Compound & Space group & System & Theory & Volume per atom [Å³/atom] & experimental value \\
\hline
rock-salt KCl & - & (001) biaxial strain, ε = -3.6% & PBEsol & 28.8 & unstrained KCl (Fm-3m): volume 31.08 Å³/atom (298 K, diffraction) \\
Ti$_2$ZrCN$_2$ & P3m1 & under uniaxial strain of -2% in the [1$\bar{1}$00] direction & PET-OMat-S (machine-learned potential) & 10.6 & - \\
W3MoO12 & R-3 & - & PBE & 14.0 & - \\
MgZn3O4 & I-42m & - & PBEsol & 11.8 & - \\
Sn$_2$SSe & R$\bar{3}$m & (10$\bar{1}$0) biaxial strain, ε = -2% & TPSS & 25.5 & - \\
MgZn$_2$O$_3$ & Cmc2$_1$ & - & PBEsol & 11.9 & - \\
calcite-type AlBO3 & R-3c & - & PBEsol & 7.9 & volume 7.91 Å³/atom (diffraction) \\
SnS$_2$ & Fd$\bar{3}$m & - & PET-OMat-S+D3(BJ) (machine-learned potential) & 23.0 & - \\
Zn$_2$In$_2$S$_5$ & P$\bar{3}$m1 & - & vdW-DF-C09 & 19.3 & Zn2In2S5 (R3m): volume 22.00 Å³/atom (diffraction) \\
CoPt & Pm$\bar{3}$m & - & MACE-MPA-0 (machine-learned potential) & 13.7 & CoPt (P4/mmm): volume 13.34 Å³/atom (diffraction) \\
Hg$_4$S$_3$Te & I$\bar{4}$2m & Fmm2-ordered & LDA & 26.8 & - \\
Pb8SeTe7 & C2/m & +1.6% uniaxial strain along [010] & PBE & 34.9 & - \\
TaNb2N3 & C2/m & - & PBEsol & 10.4 & - \\
AlBNP & Cm & - & rev-vdW-DF2 & 12.8 & - \\
SrCaZrTiO$_6$ & Pmm2 & - & PBEsol & 13.1 & - \\
Ru$_2$CoNiSi$_8$ & Cm & under uniaxial strain of -2% in the [010] direction & PET-OMat-S (machine-learned potential) & 13.8 & - \\
In$_3$P$_2$As & Imm2 & - & r²SCAN & 26.6 & - \\
Ta$_2$NbCo$_9$ & R3m & - & MACE-MPA-0 (machine-learned potential) & 12.2 & - \\
CeNiSi$_2$ & Cmcm & - & PBE & 17.0 & - \\
SrAgPO4 & Cmcm & - & MACE-MPA-0+D3(BJ) (machine-learned potential) & 14.3 & - \\
GeSi2O6 & C222 & -1.2% biaxial strain in the (001) plane & PBE & 14.7 & - \\
CoNi$_3$GeSi & P3m1 & - & PBEsol & 10.9 & - \\
Sc$_3$Ta$_2$N$_3$O$_4$ & I$\bar{4}$m2 & - & r²SCAN & 12.4 & - \\
Sr2TiSnO6 & P4/mmm & - & MACE-MPA-0 (machine-learned potential) & 13.0 & - \\